M05 run on spinel CdIn2O4 (Fd-3m) finished: computed band gap = 3.6 eV
HISS run on tetragonal AgInSn₂ intermetallic (P4/mmm, tetragonal), under +2.25% shear between [100] and [001] finished: computed band gap = 0.0 eV
HSE06 run on rhombohedral HgGa₄Sb₄S (R3m, rhombohedral) finished: computed band gap = 0.4 eV
LDA run on tetragonal magnesium zinc oxide (MgZn₂O₃) (I4/mmm, tetragonal) finished: computed band gap = 1.6 eV [experiment: MgZn2O3 (alloy, P63mc): band gap 3.99 eV (film, optical transmission)]
HISS run on rhombohedral As₃SbSe₂Te₄ (R3m, rhombohedral) finished: computed band gap = 0.5 eV
LDA (VWN) run on TiPd5P (P4/mmm) finished: computed band gap = 0.0 eV
r2SCAN run on orthorhombic MoNbPd₄ intermetallic (Pmmm, orthorhombic) finished: computed band gap = 0.0 eV
HSE12 run on rhombohedral AlB₃As₄ (R3m, rhombohedral), at p = 10 GPa (remark: doubtful) finished: computed band gap = 0.5 eV
r2SCAN+D3(BJ)-ATM+SOC run on InGa2Al2Sb5 (I-4m2) finished: computed band gap = 0.5 eV
sX-LDA run on trigonal sodium lithium lanthanum phosphide (NaLi₂LaP₂) (P3̄m1, trigonal) finished: computed band gap = 0.8 eV
PBEsol run on rhombohedral In₅N₃P₂ (R3m, rhombohedral) finished: computed band gap = 0.0 eV
GW (G0W0 from HSE06) run on 1T-hafnium disulfide (P3̄m1, trigonal) finished: computed band gap = 2.2 eV [experiment: band gap 1.96 eV (1T octahedral layered)]